{"compound": "Sb3AlAs4", "space_group": "P3m1, No. 156", "method": "DFT-r2SCAN", "remark": "doubtful: it relaxed to a cell whose proportions differ from the given one's by over 8%", "cell volume per atom [A^3/atom]": 34}
{"compound": "TlAg2CsCl4", "space_group": "P2/m, No. 10", "method": "AK13", "relative permittivity εr (electronic contribution, averaged over directions)": 3.170, "direction-averaged n(0)": 1.780}
{"compound": "ordered W0.25Mo0.75", "space_group": "Immm, No. 71", "method": "EAM (force field)", "cell volume per atom [A^3/atom]": 16}
{"compound": "Al2VZr", "space_group": "P4/mmm, No. 123", "system": "in the TiVAl2 lattice", "method": "DFT-r2SCAN", "remark": "doubtful", "phonon-limited in-plane resistivity ρab at room temperature [micro-ohm cm]": 16.00}
{"compound": "ZnAl5", "space_group": "P-6m2, No. 187", "method": "DFT-HSE06", "E_f [eV per atom]": 0.1}
{"compound": "Au3In2Sb5", "space_group": "R3m, No. 160", "method": "DFT-PBEsol", "remark": "doubtful", "cell volume per atom [A^3/atom]": 31}
{"compound": "La2AgZn3", "space_group": "Cm", "method": "DFT-HSE06", "E_f [eV per atom]": -0.4}
{"compound": "1T-TaS2", "space_group": "P-3m1, No. 164", "system": "+3.6% axial strain in the [11-20] direction", "method": "optB88-vdW", "cell volume per atom [A^3/atom]": 20, "experiment": "unstrained TaS2 (Fmm2): volume = 35.06 Å³/atom (diffraction)"}